Computed values

rubidium magnesium scandium arsenide (RbMg$_{4}$ScAs$_{4}$) [#10] by HSE03 -> calculated lowest direct bandgap 1.056 eV
ordered Mg$_{0.5}$Zn$_{0.5}$F$_{2}$ [#65] by PBE -> lattice parameter a 6.702 Å, b 6.725 Å, cell length c 3.134 Å, ρ$_{calc}$ 3.895 g/cm³, average nearest-neighbor distance 2.025 Å, shortest F–X distance (X in the first shell) 2.011 Å
LiCsH$_{4}$SO$_{5}$ [#8], (001)-plane biaxial strain: -1.5% by PET-OMat-S+D3(BJ) (machine-learned potential) -> energy relative to the unstrained structure 0.892 meV atom⁻¹, mean in-plane stress σ$_{∥}$ (positive = tensile) -0.779 GPa
NiFeSbI [#156] by PBE -> net magnetic moment μ 0.28 μ_B/atom
zinc-blende ZnS [F-43m] by HSE06 -> calculated E$_{g}$ 3.31 eV [measured: band gap 3.68 eV (cubic, 298 K)]
ordered AgGa$_{0.5}$Al$_{0.5}$O$_{2}$ [#12], pressure: 15 GPa by PBEsol -> hole effective mass (harmonic mean over directions) 1.091 m_e
Rb$_{2}$SbBr$_{6}$ (rubidium hexabromoantimonate(IV)) [#225], (001)-plane biaxial strain: -3% by PBEsol -> ρ$_{calc}$ 4.408 g/cm³, average nearest-neighbor distance 2.885 Å, shortest Sb–X distance (X in the first shell) 2.660 Å, maximum first-shell bond length around antimony 2.693 Å, strain component in the direction normal to (001) 3.365 %
lithium gold nitride (LiAu$_{2}$N) [#123] by LDA -> mean atomic volume 16.8 Å³/atom
ordered GaTe$_{0.5}$Se$_{0.5}$ [#187] by PBE+D3(BJ) -> Hill-averaged shear modulus G$_{H}$ 17.82 GPa, modulus of elasticity (Hill average) 44.42 GPa, stiffness matrix element C11 80.33 GPa, stiffness matrix element C12 20.55 GPa, stiffness matrix element C13 10.59 GPa
calcium aluminum zirconium oxide (CaAl$_{2}$ZrO$_{6}$) [#155], pressure: 1.5 GPa by MACE-MPA-0+D3(BJ) (machine-learned potential) -> mean atomic volume 9.8 Å³/atom
TiNi$_{4}$SiO$_{8}$ [#216], +0.8% axial strain in the [001] direction by SevenNet-l3i5 (machine-learned potential) -> energy relative to the unstrained structure 0.342 meV atom⁻¹, longitudinal stress in uniaxial tension (+) or compression (−) 1.348 GPa
ordered WS$_{1.5}$Se$_{0.5}$ [#156] by rVV10 -> formation enthalpy -0.77 eV atom⁻¹
fluorite thorium dioxide, (001)-plane biaxial strain: +2% by PBEsol+D3(BJ)-ATM (remark: doubtful) -> average electron effective mass 1.41 m_e
TaNbCo6 [P-6m2], +1.5% uniaxial strain along [11-20] by WC -> DOS near E$_{F}$ (about ±0.2 eV) 0.989 states/eV per atom
alpha-lead(II) oxide, (001)-plane biaxial strain: -0.5% by rev-vdW-DF2 -> mean atomic volume 20.4 Å³/atom [measured: unstrained PbO (P4/nmm): volume 19.68 Å³/atom (77 K, diffraction)]
hexagonal FeGe [P6/mmm] by PBEsol -> net magnetic moment μ 0.64 μ_B/atom [measured: FeGe (B20, P213): saturation moment per atom 0.5 μB (bulk, field-saturated helimagnet)]
CoNiCu2 [Imm2], +1.5% uniaxial strain along [001] by PBE -> net magnetic moment μ 0.49 μ_B/atom
vacancy-ordered double perovskite Cs2PtCl6 [Fm-3m], +1.5% biaxial strain in the (001) plane, other dimensions held by HSE06@PBE -> calculated lowest direct bandgap 3.448 eV [measured: unstrained Cs2PtCl6 (Fm-3m): optical gap 2.16 eV (powder)]
vanadium molybdenum sulfide (VMoS$_{4}$) [#187], in the TaMoS$_{4}$ lattice by PBE -> DOS near E$_{F}$ (about ±0.2 eV) 0.252 states/eV per atom, spin polarization ratio near the Fermi energy -52.44 %, maximum local spin moment 0.988 μB
As (arsenic) [#221] by PBEsol (remark: doubtful) -> DOS near E$_{F}$ (about ±0.2 eV) 0.422 states/eV per atom
Y10Ge3Si3 [P-62m] by PET-OMAD-S (machine-learned potential) -> mean atomic volume 24.1 Å³/atom
ordered In$_{0.25}$Ga$_{0.25}$Sc$_{0.5}$N [#111] by PBE+D2 (remark: doubtful: it includes the strain energy of another functional's geometry) -> formation enthalpy -0.95 eV atom⁻¹
copper zinc hafnium selenide (Cu$_{2}$ZnHfSe$_{4}$) [#121] by PET-MAD-S 1.6 (machine-learned potential) -> lowest zone-centre optic mode frequency (negative when imaginary) 46.43 cm^-1
BaFCl [#129], (001)-plane biaxial strain: +2.25% by PBEsol -> mean atomic volume 22.9 Å³/atom [measured: unstrained BaFCl (P4/nmm): volume 23.25 Å³/atom (diffraction)]
cubic sodium sulfide by PET-OMat-S+D3(BJ) (machine-learned potential) -> compression modulus 34 GPa [measured: bulk modulus 49.4 GPa (antifluorite)]
tantalum molybdenum sulfide (TaMoS$_{4}$) [#187] by PBE+D3(BJ) -> formation enthalpy -1.09 eV atom⁻¹
gallium tantalum carbide (GaTaC$_{2}$) [#186] by PET-OMat-S+D3(BJ) (machine-learned potential) -> mean atomic volume 13.5 Å³/atom
rhombohedral barium titanate [#160] by PBEsol (remark: doubtful: it includes the strain energy of another functional's geometry) -> formation enthalpy -3.17 eV atom⁻¹ [measured: BaTiO3 (P4mm): formation enthalpy -1659.8 kJ/mol (298 K)]
AlBN$_{2}$ [#160], (0001) biaxial strain, ε$_{∥}$ = +2%, ε$_{⊥}$ = 0 by r²SCAN -> average electron effective mass 0.42 m_e
hafnium cobalt boride (HfCoB) [#51] by PBE -> mean atomic volume 11.8 Å³/atom
MoSSe, sheet by PBE -> average in-plane Young's modulus Y$_{2D}$ 113.5 N/m
Al$_{3}$PAs$_{2}$ [#119], -2.25% strain along the [100] axis, no transverse cell relaxation by RPBE -> energy relative to the unstrained structure 5.032 meV atom⁻¹, longitudinal stress in uniaxial tension (+) or compression (−) -3.139 GPa